C15 SmRh2
functional: revPBE
formation energy per atom: -0.68 eV/atom
experiment: formation enthalpy -196.5 kJ/mol (direct synthesis calorimetry at 1273 K)

wittichenite BiCu3S3
functional: PBE0
theoretical energy gap: 2.45 eV
experiment: optical gap 1.4 eV (direct forbidden Tauc fit, optical absorption)

spinel zinc thiochromite
functional: r2SCAN+rVV10
remark: the highest of several; with HSE06's ε∞
longitudinal-optical (LO) phonon frequency at the Brillouin zone center: 399 cm-1

RbAuI3 [C2/m]
functional: DFT-HSE06
formation energy per atom: -0.76 eV/atom

monoclinic CuF2 [P21/c]
functional: RPBE
spin moment at the Cu site: 0.63 μB
experiment: ordered moment 0.75 μB (for Cu, at 1.9 K, by neutron diffraction, on a powder)

β-manganese monoboride
functional: DFT-PBEsol
net magnetic moment μ: 0.87 μ_B/atom
experiment: saturation moment per atom 0.96 μB (0 K)

defect stannite HgIn2Te4
functional: revTPSS
rigidity modulus μ of the isotropic aggregate: 13.2 GPa
isotropic Young's modulus: 33.7 GPa
Poisson's ratio of a randomly oriented polycrystal: 0.271
C11: 36.5 GPa
C12: 23.5 GPa
C13: 17.2 GPa
experiment: C11 43.1 GPa (defect stannite, single crystal, 77 K or room temperature, ultrasonic pulse superposition), C12 25.4 GPa (defect stannite, single crystal, ultrasonic pulse superposition), C13 21.8 GPa (defect stannite, single crystal, 77 K, ultrasonic)

BaV2O6·H2O [P212121]
functional: DFT-r2SCAN
rigidity modulus μ of the isotropic aggregate: 17.7 GPa
isotropic Young's modulus: 45.3 GPa
Poisson's ratio of a randomly oriented polycrystal: 0.278
C11: 62.1 GPa
C12: 30.2 GPa
C13: 24.2 GPa

spinel trinickel tetrasulfide
functional: rev-vdW-DF2
unit-cell parameter a: 9.409 Å
experiment: a = 9.48 Å

Ba3Gd2P4S16 [Pbcn]
functional: vdW-DF-cx
unit-cell parameter a: 18.961 Å
length of lattice vector b: 10.202 Å
length of lattice vector c: 12.577 Å
experiment: a = 19.127, b = 10.28, c = 12.648 Å (293 K, diffraction, on the paper's own axes)

Ti5Ge3 [P63/mcm]
functional: DFT (LDA)
unit-cell parameter a: 7.431 Å
length of lattice vector c: 5.091 Å
experiment: a = 7.556, c = 5.223 Å (polycrystal, powder XRD)

CoSb3 [Im-3]
functional: LAK
remark: without LO-TO splitting
highest optical phonon frequency at Γ: 254 cm-1
experiment: highest zone-centre phonon 275 cm⁻¹ (skutterudite, highest infrared-active F_u mode, far-infrared spectroscopy)

B20 CoSi [P213]
functional: revPBE
bulk modulus B_0: 211 GPa
experiment: bulk modulus 207 GPa

Fe2P-type dinickel phosphide
functional: DFT-PBEsol
unit-cell parameter a: 5.806 Å
length of lattice vector c: 3.320 Å
experiment: a = 5.865, c = 3.387 Å (hexagonal)

L12 scandium trialuminide
functional: DFT-PBE
unit-cell parameter a: 4.106 Å
experiment: a = 4.103 Å (L12 ordered cubic, 300 K)

chalcopyrite CdGeP2 [I-42d]
functional: BEEF-vdW
unit-cell parameter a: 5.839 Å
length of lattice vector c: 10.987 Å
experiment: a = 5.741, c = 10.775 Å

AlB2-type hafnium diboride
functional: r2SCANh
formation energy per atom: -1.09 eV/atom
experiment: formation enthalpy -323.3 kJ/mol (298 K, Langmuir evaporation near 2600 K)

BaFe2Se3 [Pnma]
functional: BEEF-vdW
formation energy per atom: -0.89 eV/atom

cubic Laves phase lanthanum dialuminide [Fd-3m]
functional: r2SCAN0
volume per atom: 22.4 Å³/atom

zircon-type holmium orthovanadate
functional: HSEsol
rigidity modulus μ of the isotropic aggregate: 58.0 GPa
isotropic Young's modulus: 155 GPa
Poisson's ratio of a randomly oriented polycrystal: 0.333
C11: 280 GPa
C12: 54.7 GPa
C13: 95.8 GPa
experiment: C11 246.4 GPa

BaDy2CuO5 [Pnma]
functional: RPBE
remark: 4f moments left out
spin moment at the Cu site: 0.54 μB

B2 TiOs [Pm-3m]
functional: PBE+D3
formation energy per atom: -0.73 eV/atom

skutterudite cobalt triphosphide
functional: DFT-r2SCAN
C33: 344 GPa
C44: 125 GPa
C66: 125 GPa

LaIr3 [R-3m]
functional: SCAN
volume per atom: 18.2 Å³/atom